Hf3AuZn2 in P-3m1, no. 164; LAK (remark: doubtful: it includes the strain energy of another functional's geometry); energy of formation -0.2 eV per atom
3C-germanium carbide, under biaxial strain of +3% in the (001) plane; PET-OMat-S (machine-learned potential); energy relative to the unstrained cell 21.09 meV/atom; mean in-plane stress, positive in tension 8.895 GPa
Hf3Zr2S5Te5 in P3m1; r²SCAN+D3(BJ) (remark: doubtful); density of states within about 0.4 eV of the Fermi level 0.166 states/eV per atom
ThPt2Si2 in I4/mmm, no. 139, under biaxial strain of -1.2% in the (100) plane; PET-MAD-S 1.6 (machine-learned potential); energy relative to the unstrained cell 4.371 meV/atom; mean in-plane stress, positive in tension -3.316 GPa
TaNbO5 in Pm, no. 6, at 4 GPa; GW (G0W0@PBE); calculated smallest direct gap 4.353 eV
BAlAsBi in P3m1, on the lattice of BAlAsSb; PBE0; calculated band gap 1.4 eV
copper aluminum sulfide (CuAlS2) in R-3m, no. 166; PBEsol; lowest optical phonon at the zone centre (negative if imaginary) 93.77 cm⁻¹; mean electronic relative permittivity 7.146; long-wavelength refractive index (mean over directions) 2.673 [experiment: CuAlS2 (chalcopyrite, I-42d): refractive index = 2.4]
palladium ditelluride (PdTe2) in P-3m1, no. 164, at 1.5 GPa; r2SCAN; lowest optical phonon at the zone centre (negative if imaginary) 72.26 cm⁻¹
NbSTe in P-6m2, +2.4% shear strain between [1-100] and [0001]; optB88-vdW; calculated band gap 0.0 eV
Cu2S in I41/amd, +1.5% biaxial strain in the (001) plane; LDA; density of states within about 0.2 eV of the Fermi level 0.057 states/eV per atom
SnS in Fm-3m, on the lattice of PbS; LDA; bulk modulus 47 GPa [experiment: unstrained SnS (alpha): bulk modulus = 36.6 GPa]
rhombohedral barium titanium oxide, under biaxial strain of -0.8% in the (10-10) plane; PBE; energy relative to the unstrained cell 0.985 meV/atom; mean in-plane stress, positive in tension -1.321 GPa
B32 LiCd; PBE+SOC; density of states within about 0.2 eV of the Fermi level 0.324 states/eV per atom; mean Fermi velocity 10.33 10⁵ m/s
Bi2Sb2Se3STe2 in Pm, no. 6; LDA; volume 28 Å³ per atom
CuIn3As2Se2 in P-4m2; PBEsol; lattice constant a 4.229 Å; lattice constant c 11.71 Å; density 5.676 g/cm³; mean distance to the nearest neighbour 2.544 Å
Cs4Co2O5 in C2/c, no. 15; PBE+U; largest spin moment on one atom 2.880 μB
RuNiAl2 in P4/mmm, no. 123, under biaxial strain of +0.8% in the (001) plane; LAK; volume 13 Å³ per atom
TiSF2 in P4/mmm, no. 123; PET-OMAD-S (machine-learned potential); volume 17 Å³ per atom
TaCrCu6 in P21/m, no. 11; PBE; volume 13 Å³ per atom
Nb6CN2 in P-3m1, no. 164, under biaxial strain of -3% in the (0001) plane; PBE (remark: doubtful: the average over energy may be far from the value at the Fermi level itself, and can even change the other way); density of states within about 0.2 eV of the Fermi level 0.469 states/eV per atom
Ba2CdGeO5 in Pmm2, no. 25, at 6 GPa; r2SCAN; lattice constant a 4.034 Å; lattice constant b 8.238 Å; lattice constant c 4.283 Å; density 6.298 g/cm³; mean distance to the nearest neighbour 2.081 Å; shortest distance from O to its first shell of neighbours 1.728 Å
ReSSe in P-1, no. 2, under biaxial strain of +2% in the (001) plane; PBE+D3(BJ); lattice constant a 6.592 Å; lattice constant b 6.695 Å; lattice constant c 6.847 Å; density 8.506 g/cm³; mean distance to the nearest neighbour 2.422 Å; shortest distance from Se to its first shell of neighbours 2.472 Å
Tl in Fm-3m; WC; volume 28 Å³ per atom [experiment: Tl (P63/mmc): volume = 28.57 Å³/atom (297 K, diffraction)]
BaLi9Co2 in P6/mmm; LAK; net moment 0.4 μB per atom